Calculated properties

rev-vdW-DF2 run on B2 NiAl (Pm-3m, no. 221) finished: compression modulus = 165 GPa [experiment: bulk modulus = 166 GPa]
optB88-vdW run on hcp Mg finished: compression modulus = 35 GPa [experiment: bulk modulus = 35 GPa (hcp, 298 K)]
HSE run on La2Zr2O7 (Fd-3m) finished: compression modulus = 172 GPa [experiment: bulk modulus = 168 GPa (powder, synchrotron XRD in a diamond anvil cell)]
SCAN run on ZnCr2O4 (Fd-3m) finished: compression modulus = 207 GPa [experiment: bulk modulus = 183.1 GPa (spinel)]
MS2 run on BN (F-43m, no. 216) finished: compression modulus = 397 GPa [experiment: bulk modulus = 369 GPa (cubic)]
PBE+D3, Reuss's bound, as under hydrostatic pressure run on CuSe3Br (Pmna) finished: compression modulus = 18 GPa
r2SCAN+D4 run on zincblende CdS finished: compression modulus = 62 GPa [experiment: CdS (P63mc): bulk modulus = 61.5 GPa]
OFR2 run on rocksalt CaSe (Fm-3m, no. 225) finished: compression modulus = 54 GPa [experiment: bulk modulus = 51 GPa]
BEEF-vdW run on α-Sr3(PO4)2 (R-3m, no. 166) finished: compression modulus = 76 GPa [experiment: bulk modulus = 89.5 GPa (powder, room-temperature synchrotron XRD in multianvil press to 20 GPa)]
r²SCAN run on Lu2O3 (Ia-3) finished: compression modulus = 163 GPa [experiment: bulk modulus = 139.74 GPa (Mn2O3 type, polycrystal, 293 K, adiabatic, 96% dense, resonance)]
rev-vdW-DF2 run on Al (Fm-3m, no. 225) finished: compression modulus = 76 GPa [experiment: bulk modulus = 70 GPa (approximate)]
RPBE run on magnesium oxide (MgO) (Fm-3m, no. 225) finished: compression modulus = 139 GPa [experiment: bulk modulus = 159.9 GPa (periclase, single crystal, 298 K, isothermal, ultrasonic interferometry)]
revPBE+D3 run on zincblende InSb (F-43m, no. 216) finished: compression modulus = 43 GPa [experiment: bulk modulus = 46.9 GPa (298 K, from single-crystal elastic constants)]
MS2, Reuss's bound, as under hydrostatic pressure run on calcium copper oxide (Ca2CuO3) (Immm, no. 71) finished: compression modulus = 117 GPa
MS2, Reuss's bound, as under hydrostatic pressure run on zircon-type HoPO4 finished: compression modulus = 148 GPa [experiment: bulk modulus = 152 GPa (zircon, single crystal, 300 K, high-pressure single-crystal XRD)]
r²SCAN run on zincblende BP finished: compression modulus = 169 GPa [experiment: bulk modulus = 173 GPa (zinc blende, elastic measurements)]